First-principles data

Within DFT-PBEsol, a (100) film of ZrO2 (about 8 Å thick, with Se for the outermost O) (remark: doubtful: the cells may differ in a second way, such as a distortion that only some of them made, so their differences needn't come from the stated change) is found to have an electron affinity (EA) of 4.61 eV. Ge-I(111) surface (6.6 Å film with H-terminated surfaces) was studied in DFT (LDA), where its electron affinity (EA) equals 3.30 eV. 2H-GaSb(10-10) surface (14.9 Å thick film) was studied in HSE06@PBE, where its electron affinity (EA) equals 3.77 eV. In experiments on GaSb (F-43m), the electron affinity is 4.06 eV (approximate value). Within DFT-PBEsol, zircon-type ThSiO4(100) surface (10.7 Å thick film) is found to have an electron affinity (EA) of 2.55 eV. A thin (11-20)-oriented layer of SrPbCl4 (~8 Å thick ({110} of the parent cubic lattice), outermost Pb replaced by Ca) was studied in DFT-r2SCAN, where its electron affinity (EA) equals 1.86 eV. TiO2(001) surface (No. 62) (18.0 Å thick film) was studied in DFT-HSE06, where its electron affinity (EA) equals 3.36 eV. As measured, TiO2 (phase not stated) has an electron affinity of 4 eV. GeSiO4(100) surface (No. 65) (6.1 Å thick film) was studied in WC, where its electron affinity (EA) equals 4.87 eV. Within r2SCAN+rVV10, the (001) surface of diamond cubic Si (Fd-3m) (8.2 Å film, hydrogen-capped) is found to have an electron affinity (EA) of 3.62 eV. Within DFT-PBEsol, the (010) surface of HfZrO4 (P21/m) (5.4 Å film) is found to have an electron affinity (EA) of 2.79 eV. A free-standing 2D crystal of MoSeTe was studied in DFT-PBEsol (remark: doubtful), where its electron affinity (EA) equals 4.80 eV. The (11-20) surface of Ga2BAs3 (P3m1) (3.9 Å film) was studied in PBE+D3(BJ), where its electron affinity (EA) equals 3.75 eV. Within WC, a free-standing 2D crystal of GeSb2SeTe3 (No. 160) (layer count 1) (remark: doubtful: the k-points may have missed a band edge, or a crossing of bands) is found to have an electron affinity (EA) of 3.93 eV. Within RPBE, In2AlP2As(11-20) surface (No. 156) (8.3 Å thick film) is found to have an electron affinity (EA) of 3.64 eV. zinc blende ZnS(110) surface (No. 216) (5.7 Å thick film) was studied in DFT-PBEsol, where its electron affinity (EA) equals 3.69 eV. In experiments on it, the electron affinity is 3.8 eV ((110) face, photoemission ionisation energy minus band gap). SnPbS2(110) surface (No. 123) (11.8 Å thick film) was studied in LAK, where its electron affinity (EA) equals 2.87 eV. Within PBEsol+D3, rock salt LiI(110) surface (12.8 Å thick film) is found to have an electron affinity (EA) of 1.72 eV. Experiment gives LiI (Fm-3m) an electron affinity of 1.4 eV. Within rev-vdW-DF2, a sheet of WSeTe (P-3m1) (4 layers) is found to have an electron affinity (EA) of 3.67 eV. Within DFT-PBE, SiTe2(110) surface (No. 122) (20.0 Å thick film) is found to have an electron affinity (EA) of 4.49 eV. HfSiC2(11-20) surface (No. 160) (9.8 Å thick film) was studied in HSE06@PBE, where its electron affinity (EA) equals 2.62 eV. BaTa2O6(100) surface (No. 55) (9.1 Å thick film) was studied in DFT-PBEsol, where its electron affinity (EA) equals 3.12 eV. CaMgS2(10-10) surface (No. 166) (6.7 Å thick film) was studied in DFT-PBE, where its electron affinity (EA) equals 3.25 eV. A neutral bismuth antisite on the scandium site (BiSc) in a sheet of ScGeBiTe4 (28 atoms/cell) was studied in DFT-r2SCAN (remark: doubtful), where its electron affinity (EA) equals 4.71 eV. Within revPBE+D3(BJ), Cu2InGaO4(10-10) surface (No. 164) (8.2 Å thick film) is found to have an electron affinity (EA) of 4.41 eV. B4 ZnO(10-10) surface (14.2 Å thick film) was studied in PBE+D4, where its electron affinity (EA) equals 4.99 eV. Measurements on it find an electron affinity of 4.6 eV (single crystal, (10-10) face, sputtered and annealed, extrapolated to time zero after annealing, ARUPS).